Formula & Space group & Case & Method & Volume [Å³ per atom] & observed \\
\hline
Pb$_2$RbPBr$_2$ & P$\bar{6}$m2, hexagonal & - & PET-MAD-S 1.6 (machine-learned potential) & 32.3 & - \\
Al$_3$Zr$_3$C$_5$ & P6$_3$/mmc, hexagonal & uniaxial strain ∥ [0001]: +3% & DFT-PBEsol & 12.3 & - \\
In3PAs2 & Imm2 & - & PBEsol+D3(BJ) & 26.9 & - \\
WMoCo6 & P-6m2 & at 20 GPa & EAM (force field) & 11.1 & - \\
ordered Cd$_{0.5}$Zn$_{0.5}$O & Cm, monoclinic & Cm ordering, 44% unlike pairs & PET-OMAD-S (machine-learned potential) & 13.8 & - \\
ordered HgSe$_{0.5}$Te$_{0.5}$ & Pmc2$_1$, orthorhombic & - & DFT-PBEsol & 31.8 & - \\
BiSe & P2$_1$/c, monoclinic & - & PBE+D3(BJ) & 29.6 & BiSe (Fm-3m): volume 26.87 Å³/atom (diffraction) \\
Ag5CuBi2 & Pmm2 & - & PET-MAD-S 1.6 (machine-learned potential) & 19.9 & - \\
Ta2O5 & Cmmm & - & MACE-MPA-0+D3(BJ) (machine-learned potential) & 14.1 & Ta2O5 (Pmmm): volume 12.73 Å³/atom (diffraction) \\
Co$_3$Fe$_5$ & Im$\bar{3}$m, cubic & - & DFT-PBEsol & 11.0 & - \\
HfZr2Nb2N5 & R3m & +1% uniaxial strain along [0001] & MACE-MPA-0 (machine-learned potential) & 11.6 & - \\
CoFeMn & I4mm, tetragonal & uniaxial strain ∥ [100]: -1% & DFT-PBEsol & 11.0 & - \\
MoW$_2$GeSi$_5$ & Cm, monoclinic & +3% isotropic strain within the (001) plane & DFT-PBEsol & 14.3 & - \\
ZrHf$_3$C$_3$N & Pmmm, orthorhombic & - & DFT-PBE & 12.5 & - \\
SnNbCa$_2$O$_6$ & Pmm2, orthorhombic & - & DFT-PBEsol & 13.3 & - \\
chalcostibite-type CuSbSe$_2$ & - & -1.2% isotropic strain within the (010) plane & DFT-PBE & 24.2 & - \\